CsMg₃CdAs₃ (Pmm2, no. 25) by r2SCAN → polycrystalline transverse sound velocity 2.169 km/s, θD from the mean sound velocity 237.9 K
WPbO₄ (P2₁3, no. 198) by PBEsol → cell volume per atom 16.5 A^3/atom [measured: WPbO4 (I41/a): volume 14.81 Å³/atom (290 K, diffraction)]
ilmenite-type ZnSiO₃ (R3̄, no. 148) by PBEsol → hole effective mass (harmonic mean over directions) 2.213 m0
CsFeSb (P4/nmm) by mBEEF → cell volume per atom 41.3 A^3/atom
Ag2GeSSe2 (Cmc21) by PET-OMAD-S (machine-learned potential) → arithmetic mean of the Voigt and Reuss shear moduli 14.60 GPa, Young's modulus (Voigt–Reuss–Hill average) 39.95 GPa, VRH Poisson's ratio 0.368, polycrystalline P-wave velocity 3.525 km/s, polycrystalline transverse sound velocity 1.611 km/s, θD from the mean sound velocity 188.7 K
HfTa₂VO₈ (C222, no. 21), at 6 GPa by r2SCAN → cell parameter a 5.567 Å, unit-cell parameter b 9.743 Å, unit-cell edge length c 5.573 Å, density ρ 7.902 g/cm3, mean nearest-neighbour distance 1.986 Å, minimum first-shell coordination distance d_min of O 1.957 Å
C₅₂H₄₆S₄ (P1̄, no. 2) by rVV10 → cell volume per atom 10.3 A^3/atom
MoB₃ (R3̄m, no. 166), lattice fixed to that of CrB₃ by PBEsol → average DOS within approximately ±0.2 eV of the Fermi level 0.204 states/eV per atom
SrTiP2O8 (P-3m1) by DD-RSH-CAM → calculated minimum direct band gap 6.047 eV
Cs₂PdMgBr₆ (I4/mmm, no. 139) by r2SCAN → onset of the high-absorption region (α ≥ 10/μm) 2.092 eV, optical reflectivity at a wavelength of 589 nm 20.11 %, optical constant n at 589 nm 2.510, 589 nm extinction coefficient 0.497, optical constant n at 193 nm 2.139, 193 nm extinction coefficient 0.385
PdTe5 (C2/m), -2% biaxial strain in the (001) plane by PBEsol (remark: doubtful: it relaxed to a cell whose proportions differ from the given one's by over 8%) → cell volume per atom 26.9 A^3/atom
Ti₅NbCo₆ (Immm, no. 71) by SevenNet-l3i5 (machine-learned potential) (remark: doubtful: it relaxed to a cell whose proportions differ from the given one's by over 8%; without LO-TO splitting) → highest Γ-point phonon frequency 205 cm^-1
K₄Ag₃AuZr₂S₈ (C2, no. 5), uniaxially strained by +1.6% along [001] by PBEsol → cell parameter a 11.82 Å, unit-cell parameter b 11.87 Å, unit-cell edge length c 7.233 Å, density ρ 4.047 g/cm3, mean nearest-neighbour distance 2.660 Å, minimum first-shell coordination distance d_min of S 2.417 Å
Mn₆Ga₂Al (C2/m, no. 12) by r2SCAN → average DOS within approximately ±0.2 eV of the Fermi level 0.509 states/eV per atom, spin polarization ratio near the Fermi energy -39.09 %, maximum site-projected spin moment 3.714 μ_B
TiSe (Pnma, no. 62), (001) biaxial strain, ε = -3.6% by LDA → average DOS within approximately ±0.2 eV of the Fermi level 0.507 states/eV per atom, elastic strain energy 25.93 meV atom⁻¹, average in-plane normal stress (+ tensile, − compressive) -7.027 GPa
HfV₂Te₄ (Cm, no. 8) by PBEsol+DMFT → largest paramagnetic-state d-shell local moment at long times 3.010 μ_B, highest instantaneous on-site magnetic moment of the d electrons 3.213 μ_B
Cs₄TiO₄ (C2/m, no. 12) by LDA (remark: doubtful: it includes the strain energy of another functional's geometry) → formation energy from the elements -2.10 eV per atom
Hf₄FeCu₃ (Pmmm, no. 47) by PBEsol → formation energy from the elements -0.18 eV per atom
Nb₂VNi (Ama2, no. 40), uniaxially strained by +0.8% along [010] by r2SCAN → calculated bandgap energy 0.00 eV
2H-MoTe2 (P63/mmc), +1.5% biaxial strain in the (11-20) plane, other dimensions held by HISS → calculated minimum direct band gap 1.350 eV [measured: MoTe2 (P63/mmc): smallest direct gap 1.06 eV (roughly, as the A exciton's energy, at an unstated temperature, by spectroscopic ellipsometry, on exfoliated multilayer flakes)]
Rh₃VAs₄ (Pm, no. 6) by PBEsol → net magnetization 0.06 μB/atom
WP (I4₁/amd, no. 141) by PBEsol → cell volume per atom 14.6 A^3/atom [measured: WP (Pnma): volume 14.39 Å³/atom (diffraction)]
Fe4As5O13 (P-1) by r2SCAN (remark: not the ground state) → formation energy from the elements -1.42 eV per atom
ordered Ga₀.₅Al₀.₅As₀.₇₅Sb₀.₂₅ (R3m, no. 160) by PET-MAD-S 1.6 (machine-learned potential) → cell volume per atom 24.4 A^3/atom
Fe₂P (I4/mcm, no. 140) by r2SCAN → density ρ 7.237 g/cm3, mean nearest-neighbour distance 2.275 Å, cell parameter a 5.168 Å, unit-cell edge length c 4.903 Å, mean Fe-site bond distance (CN = 4) 2.275 Å [measured: Fe2P (Fe2P type, P-62m): density 6.77 g/cm³]
Au₃InSn₃Bi (Pmmm, no. 47) by r2SCAN → average DOS within approximately ±0.2 eV of the Fermi level 0.422 states/eV per atom
V₂CoAl (Immm, no. 71) by PBEsol → formation energy from the elements -0.33 eV per atom
Sr₂CrTaO₆ (P4/mbm, no. 127) by TASK (remark: not the ground state) → net magnetization 0.30 μB/atom
zinc-blende CdSe (F-43m) by HSE06 → cell parameter a 6.148 Å, density ρ 5.470 g/cm3, mean nearest-neighbour distance 2.662 Å, minimum first-shell coordination distance d_min of Se 2.662 Å, longest center-to-vertex distance in the Se coordination polyhedron 2.662 Å [measured: a = 6.08 Å (zincblende, 300 K), density 5.66 g/cm³ (zinc blende)]
BaLaFeRuO₆ (I4̄, no. 82) by PBEsol+DMFT → largest paramagnetic-state d-shell local moment at long times 4.642 μ_B, highest instantaneous on-site magnetic moment of the d electrons 4.678 μ_B
BaSiF6 (R-3), on the lattice of SrSiF6 by r2SCAN (remark: doubtful) → hole effective mass (harmonic mean over directions) 3.197 m0
CdIrNiGa (F4̄3m, no. 216) by vdW-DF-C09 → average DOS within approximately ±0.2 eV of the Fermi level 0.509 states/eV per atom, mean magnitude of the group velocity on the Fermi surface 4.976 10⁵ m/s, C11 173.0 GPa, C12 185.7 GPa, C44 57.35 GPa